First-principles data

Q: What does PET-OMAD-S (machine-learned potential) give for the (0001) surface of β-silicon nitride [P6₃/m, No. 176] (4.4-Å-thick slab)?
A: The surface energy is 2.96 J/m2.
Experiment gives Si3N4 (phase not stated) a mean surface energy of 1.8 J/m² (powder, clean, not oxidised).

Task: estimate the HSEsol result for the (112̄0) surface of Pb₂SeTe [R3̄m, No. 166] (9.0-Å-thick slab).
Answer: computed band gap 1.51 eV
Measurements on bulk PbSe0.5Te0.5 (alloy, Fm-3m) find a band gap of 0.3 eV (300 K, optical gap).

Q: What does r2SCAN give for the (112̄0) surface of CdMgSe₂ [R3m, No. 160] (4.3-Å-thick slab)?
A: The mean distance to the nearest neighbour is 2.519 Å, the distance between the film's outermost nuclei is 2.613 Å and the shortest distance between two atoms is 2.493 Å.

Task: estimate the PBE result for the (100) surface of MnCoAs₂ [Pmn2₁, No. 31] (3.4-Å-thick slab).
Answer: work function 4.83 eV

Task: estimate the PBE result for the (101̄0) surface of potassium aluminum molybdate (KAlMo₂O₈) [P3̄m1, No. 164] (9.7-Å-thick slab) (remark: doubtful: the cell isn't fully relaxed).
Answer: electron affinity 5.76 eV

Task: estimate the rev-vdW-DF2 result for Ta substituting for Zr in Zr2TiSe6 [C2/m] (1 in 6).
Answer: substitution energy 1.71 eV

Task: estimate the PET-OMAD-S+D3(BJ) (machine-learned potential) result for ScSbSeTe₂ [R3m, No. 160] (remark: without LO-TO splitting).
Answer: top optical phonon 261 cm-1

Q: What does PBE+D3(BJ) give for a freestanding sheet of TiSSe [P3m1, No. 156] (2-layer stack)?
A: The density of states within about 0.2 eV of the Fermi level is 0.246 states/eV per atom.